First-principles data

Task: estimate the r²SCAN result for marcasite-type OsTe2.
Answer: average volume per atom 23.2 Å3/atom
When OsTe2 (Pa-3) is measured, the volume is 21.81 Å³/atom (diffraction).

Task: estimate the r²SCAN result for Mn7TeO12 (R-3).
Answer: average volume per atom 11.1 Å3/atom

Task: estimate the PBE result for TlPb2Br5 (I4/mcm).
Answer: average volume per atom 33.6 Å3/atom

Task: estimate the r2SCAN+rVV10 result for ZnSe2·5H2O (P21).
Answer: average volume per atom 9.7 Å3/atom

Q: What does r²SCAN give for Hf4Re3Co (Im-3m)?
A: The average volume per atom is 17.0 Å3/atom.

Task: estimate the r2SCAN+rVV10 result for CsTlIn2Te4 (I422).
Answer: average volume per atom 35.9 Å3/atom

Q: What does PBE give for NaCrTe3 (Cmcm)?
A: The average volume per atom is 31.4 Å3/atom.

Task: estimate the r2SCAN+U result for FeCl3 (R-3c).
Answer: average volume per atom 21.7 Å3/atom
Measurements on FeCl3 (R-3) find a volume of 23.12 Å³/atom (diffraction).

Task: estimate the r²SCAN result for Rb2LiWCl6 (P-6m2).
Answer: average volume per atom 26.0 Å3/atom

Q: What does r²SCAN give for CmB2C2 (P4/mbm)?
A: The average volume per atom is 10.7 Å3/atom.

Q: What does r²SCAN give for ScRhGa2 (Cmcm)?
A: The average volume per atom is 16.5 Å3/atom.

Task: estimate the r²SCAN result for NaBa2AgH6 (Fm-3m).
Answer: average volume per atom 14.7 Å3/atom

Q: What does PBE give for Lu3AlO6 (Cmc21)?
A: The average volume per atom is 12.7 Å3/atom.

Q: What does PBEsol give for antiperovskite Co3SnC?
A: The average volume per atom is 10.9 Å3/atom.

Q: What does r2SCAN+D4 give for NbSeI3 (P2/c)?
A: The average volume per atom is 35.4 Å3/atom.

Q: What does r²SCAN give for USc2Zr2Pt5 (Cmcm)?
A: The average volume per atom is 19.5 Å3/atom.

Task: estimate the r2SCAN+rVV10 result for Li8Sb2Se (I4/mmm).
Answer: average volume per atom 17.6 Å3/atom

Task: estimate the r2SCAN+rVV10 result for Li4AgI5 (R3m).
Answer: average volume per atom 28.4 Å3/atom

Q: What does r2SCAN+rVV10 give for KAgF4 (I4/mcm)?
A: The average volume per atom is 15.9 Å3/atom.
Measurements on KAgF4 (I4/mcm) find a volume of 16.46 Å³/atom (diffraction).

Task: estimate the r2SCAN+rVV10 result for Sn2VWO6 (P1).
Answer: average volume per atom 14.9 Å3/atom

Q: What does r2SCAN+rVV10 give for Rb2SiF6 (Fm-3m)?
A: The average volume per atom is 15.9 Å3/atom.

Q: What does r²SCAN give for Yb3Tl (Pm-3m)?
A: The average volume per atom is 29.0 Å3/atom.

Q: What does r2SCAN+rVV10 give for Cs2IrBr6 (Fm-3m)?
A: The average volume per atom is 32.4 Å3/atom.

Q: What does r2SCAN+U give for K3Ni2F10 (Pmmm)?
A: The average volume per atom is 17.2 Å3/atom.

Task: estimate the PBE result for KLiO (C2/c).
Answer: average volume per atom 16.5 Å3/atom

Q: What does r²SCAN give for CsPbSn (C2)?
A: The average volume per atom is 47.4 Å3/atom.

Q: What does PBE give for TmIr3B2 (P6/mmm)?
A: The average volume per atom is 13.4 Å3/atom.

Task: estimate the r2SCAN+rVV10 result for SiClF3 (P21).
Answer: average volume per atom 17.6 Å3/atom

Task: estimate the r²SCAN result for GeV5O12 (Cmmm).
Answer: average volume per atom 9.7 Å3/atom

Q: What does r2SCAN+rVV10 give for KRh2PS (Pnma)?
A: The average volume per atom is 19.5 Å3/atom.

Q: What does r2SCAN+U give for Cs3MnCl4 (R-3m)?
A: The average volume per atom is 42.1 Å3/atom.

Task: estimate the r2SCAN+U result for NaCaFeF6 (P312).
Answer: average volume per atom 13.6 Å3/atom